DFT (r2SCAN) gives InCuNi2 (I4/mmm) a resistivity at 300 K of 4.6 μΩ cm.
HSE06+BSE gives TiGeO4 (I41/a) a binding energy of the lowest direct exciton of 0.429 eV, an energy of the lowest bright exciton of 3.891 eV and a refractive index at 589 nm with excitons of 2.497.
RPA@r²SCAN gives rock-salt SnSb (Fm-3m) (remark: doubtful: it includes the strain energy of another functional's geometry) a formation energy of 0.00 eV/atom.
r²SCAN+SOC predicts that CuTi2C (P63/mmc) has a density of states within about 0.2 eV of the Fermi level of 0.901 states/eV per atom.
PET-OMat-S (machine-learned potential) predicts that Zn2Cd3S5 (R3m) has a volume of 23.7 Å³/atom.
PBEsol0 gives Ti4HfS10 (C2/m) ((001) in-plane biaxial strain of -1.6%) a calculated band gap of 1.22 eV.
DFT (PBEsol) predicts that MgCuInSn (P3m1) has a calculated band gap of 0.00 eV.
Experimentally, SnPbO3 (Fd-3m) has a band gap of 2.8 eV (powder, UV-vis diffuse reflectance). B3LYP+SOC gives SnPbO3 (R3) a calculated band gap of 3.11 eV.
HSE06+BSE gives AuCsO2 (C2/m) a binding energy of the lowest direct exciton of 1.738 eV.
DFT (PBEsol) gives CuCaO2 (P4/mmm) a volume of 11.5 Å³/atom.
PET-OMat-S+D3(BJ) (machine-learned potential) predicts that GaNbO4 (I-4m2) (remark: without LO-TO splitting) has a highest zone-center phonon of 663 cm-1.
hybrid DFT (HSE06) predicts that Zn6Se5S (P31m) (remark: doubtful: it includes the strain energy of another functional's geometry) has an energy of mixing from ZnS and ZnSe in the P63mc structure of 3.275 meV/atom.
DFT (r2SCAN) predicts that PtMg2O4 (Cmmm) has a volume of 11.0 Å³/atom.
DFT (r2SCAN) gives InCuGeS4 (I-4) ((100)-plane biaxial strain: +3%, cell clamped out of plane) an energy relative to the unstrained cell of 12.13 meV/atom and a mean in-plane stress, positive in tension of 2.730 GPa.
DFT (r2SCAN) gives AlLuB2O6 (R-3) (remark: doubtful) a hole mass (harmonic mean over directions) of 2.280 m_e.
hybrid DFT (HSE06) predicts that AlIn4CuS8 (P-42m) (keeping the CuIn4AlSe8 lattice) has a lowest optical phonon at the zone centre (negative if imaginary) of 49.26 cm⁻¹.
rev-vdW-DF2 predicts that Hf3Se3S2Te (P1) (remark: doubtful: it includes the strain energy of another functional's geometry) has a formation energy of -1.38 eV/atom.
SevenNet-0 (machine-learned potential) predicts that GaInCu2Se2S2 (Fmm2) has a volume of 22.0 Å³/atom.
hybrid DFT (HSE06) gives Y3Si2 (P4/mbm) a volume of 23.8 Å³/atom.
MN15-L gives GaInNSb (R3m) a density of states within about 0.2 eV of the Fermi level of 0.353 states/eV per atom.
SevenNet-0 (machine-learned potential) predicts that SnInF5 (Immm) (remark: without LO-TO splitting) has a highest zone-center phonon of 534 cm-1.
PET-MAD-S 1.6 (machine-learned potential) gives RhRbCs2F6 (R-3) (remark: doubtful) a bulk modulus of 39 GPa.
hybrid DFT (HSE06) predicts that InSc2C (R-3m) has a lowest optical phonon at the zone centre (negative if imaginary) of 86.50 cm⁻¹.
DFT (PBEsol) gives Cu3Zr2 (P4/nmm) a bulk modulus of 135 GPa.
DFT (PBEsol) predicts that InAl4P5 (I-4) has a formation energy of -0.50 eV/atom.
WC predicts that Bi3RbCs2Te2SSe3 (P1) has a calculated band gap of 0.96 eV.
DFT (r2SCAN) predicts that BiAgO2 (C2/m) has a lattice constant a of 12.49 Å, a lattice constant b of 3.522 Å, a lattice constant c of 6.771 Å, a density of 7.845 g/cm³, a mean distance to the nearest neighbour of 2.077 Å and a β of the conventional cell of 97.27 °.
DFT (LDA) gives Al6P2As3Sb (P-4m2) a lowest optical phonon at the zone centre (negative if imaginary) of 57.71 cm⁻¹.
PET-OMat-S (machine-learned potential) gives Pb2SnSTe2 (P-3m1) a bulk modulus of 42 GPa.
PET-OMAD-S (machine-learned potential) predicts that Au2RhY (P4/mmm) has a shear modulus (Hill average) of 58.85 GPa, a Young's modulus (Hill average) of 155.8 GPa, an elastic constant C11 of 212.6 GPa, an elastic constant C12 of 103.3 GPa, an elastic constant C13 of 121.8 GPa and an elastic constant C33 of 206.2 GPa.
PET-MAD-S 1.6 (machine-learned potential) predicts that Au3Na2KP2 (R-3m) (+3% [1-100]/[0001] shear strain) has an energy relative to the unstrained cell of 1.033 meV/atom and a shear stress of 0.478 GPa.
r²SCANh gives RhKS2 (P-3m1) a calculated band gap of 2.08 eV.